DFT results

We ran r²SCAN+rVV10 on Cu_Sn in tetragonal SnPb3O4 (space group I4mm) (1 in every 4 substituted) and found that its total magnetic moment per cell is 1 μ_B and its maximum local spin moment is 0.622 μ_B. We ran optB88-vdW on tetragonal Zn2CdSb2P4 (space group P-42m) and found that its calculated energy gap is 0.0 eV. We ran LDA on the (010) face of orthorhombic MnCoSi (space group Pnma) (7.1-Å-thick slab) and found that its density of states N(E) averaged over approximately E_F ± 0.2 eV is 0.815 states/eV per atom, its degree of spin polarisation around E_F is -24.48 % and its maximum local spin moment is 2.919 μ_B. We ran MACE-MPA-0 (machine-learned potential) on rhombohedral MgAl (space group R-3m) and found that its V/N is 20 Å³ per atom. We ran PBEsol on a two-dimensional structure of SnSSe and found that its electron effective mass is 0.33 m₀. We ran PBE on the (10-10) surface of MnBi (space group P63/mmc) (11.2 Å film) and found that its net magnetic moment μ is 1.8 μ_B/atom. We ran PET-OMAD-S+D3(BJ) (machine-learned potential) on a two-dimensional structure of BiSbI5Br (remark: doubtful: the cell and its end members may not have kept one structure) and found that its ΔE_mix vs. isostructural 2D BiSbI6 and 2D BiSbBr6 is 0.933 meV/atom. When the (11-20) face of trigonal NiAgIn3 (space group P3m1) (4.6-Å-thick slab) is calculated with PBE, the mean distance to the closest neighbouring atom is 2.716 Å, the film thickness measured between the outermost atomic centers is 2.762 Å and the closest atom–atom distance is 2.671 Å. When N_O (next to 1 La and 2 Y) in monoclinic LaYO3 (space group Cm) (with 5.56% nitrogen) is calculated with PBE, the total magnetic moment per cell is 1 μ_B and the maximum local spin moment is 0.477 μ_B. When the (001) surface of SrMgO2 (space group Pnma) (5.7 Å film) is calculated with PBE, the VBM depth below vacuum is 5.2 eV. We ran PET-OMat-S (machine-learned potential) on Mo_S⁰ (site 1 of 3) in trigonal TaMoS3Se (space group P3m1) (24-site supercell, all Δμ = 0 relative to the elemental phases) (remark: doubtful: it includes the strain energy of another functional's geometry) and found that its formation energy is 4.6 eV. When a sheet of PbBr2 (space group Cmce) (3 layers) is calculated with HSE06@PBE, the calculated minimum direct band gap is 3.503 eV. In the lab, bulk PbBr2 (Pnma) shows an optical gap of 3.97 eV (8 K, polarized reflectance). We ran optB86b-vdW on V_N⁰ (next to 2 Al and 2 Ga) in orthorhombic Ga2AlN3 (space group Imm2) (periodic cell with 30 atoms) (remark: doubtful) and found that its total magnetic moment per cell is 0.332 μ_B and its maximum local spin moment is 0.048 μ_B. We ran PBE0@PBE on the (100) surface of Cs3BrI2 (space group Cmmm) (12.6 Å film) and found that its calculated energy gap is 5.0 eV. We ran PBEsol on monoclinic IrRuSe4 (space group P21/c) and found that its mixing energy relative to RuSe2 and IrSe2 in the Pa-3 structure is -3.451 meV/atom. We ran PBEsol on V_O⁰ (site 4 of 4) in trigonal ZrSi3O8 (space group P3) (36-site supercell, all Δμ = 0 relative to the elemental phases) and found that its formation energy is 5.9 eV.